Computed values

crystal, space group, theory, remark, result, measured
HoGaO3, Pnma, r2SCAN meta-GGA, 4f levels left out, calculated least direct gap 4.79 eV, -
dolomite-type SrSn(BO₃)₂, No. 148, r2SCANh, -, calculated least direct gap 6.18 eV; calculated band gap with spin-orbit coupling 5.64 eV; density 4.54 g/cm³; energy above competing phases -15 meV/atom, -
Li₂SiO₃, No. 36, HSE06 hybrid DFT, -, calculated least direct gap 7.50 eV, -
Ag₂ZnGeTe₄, No. 82, HSE06 hybrid DFT, -, calculated least direct gap 0.90 eV, -
CuBeGaSe3, C2221, HSE06 hybrid DFT, -, calculated least direct gap 2.15 eV, -
alpha-SrSiO₃, -, HSE06 hybrid DFT, -, calculated least direct gap 6.48 eV, -
Cu₂ZrSe₃, No. 12, HSE06 hybrid DFT, -, calculated least direct gap 1.28 eV, -
FeS2O6, P-1, r2SCAN+U, -, calculated least direct gap 3.14 eV, -
Cu₂HgSiTe₃S, No. 8, HSE06 hybrid DFT, -, calculated least direct gap 0.89 eV, -
BaAg₂SiSe₄, No. 121, HSE06 hybrid DFT, -, calculated least direct gap 1.84 eV, -
La2MgGeO6, R-3, HSE06 hybrid DFT, -, calculated least direct gap 6.24 eV; calculated band gap with spin-orbit coupling 6.10 eV; density 6.69 g/cm³; energy above competing phases 3 meV/atom, -
Hg₂CdTe₂S, No. 119, HSE06 hybrid DFT, -, calculated least direct gap 0.48 eV, -
In2TeS2, I41md, HSE06 hybrid DFT, -, calculated least direct gap 2.50 eV, -
Gd₂O₂Se, No. 164, HSE06 hybrid DFT, -, calculated least direct gap 3.36 eV, band gap 3.6 eV (powder)
BeZnSi₂As₄, No. 82, r2SCAN meta-GGA, -, calculated least direct gap 1.44 eV, -
wurtz-stannite Cu₂CdSiSe₄, -, HSE06 hybrid DFT, -, calculated least direct gap 1.58 eV; calculated band gap with spin-orbit coupling 1.54 eV; density 5.32 g/cm³; energy above competing phases -23 meV/atom, -
BaGa₂Te₂Se₂, No. 66, HSE06 hybrid DFT, -, calculated least direct gap 1.95 eV; density 4.95 g/cm³; energy above competing phases 14 meV/atom, -
Cd6FeO8, I4/mmm, HSE06 hybrid DFT, -, calculated least direct gap 1.38 eV, -
La₂SnO₅, No. 62, HSE06 hybrid DFT, -, calculated least direct gap 4.43 eV, -
ilmenite-type LiAsO₃, No. 148, HSE06+D3, -, calculated least direct gap 6.48 eV; density 4.74 g/cm³; energy above competing phases -59 meV/atom, "LiAsO3 (C2/c): density 3.66 g/cm³ (single crystal, pycnometry)"
Lu₃In₅O₁₂, No. 230, HSE06 hybrid DFT, -, calculated least direct gap 3.23 eV, -
AgC₂O₂, No. 14, HSE06 hybrid DFT, -, calculated least direct gap 2.86 eV, -
K₂BaO₂, No. 164, HSE06 hybrid DFT, -, calculated least direct gap 4.17 eV, -
Ca₂NdTaO₆, No. 7, HSE06 hybrid DFT, 4f levels left out, calculated least direct gap 6.13 eV, -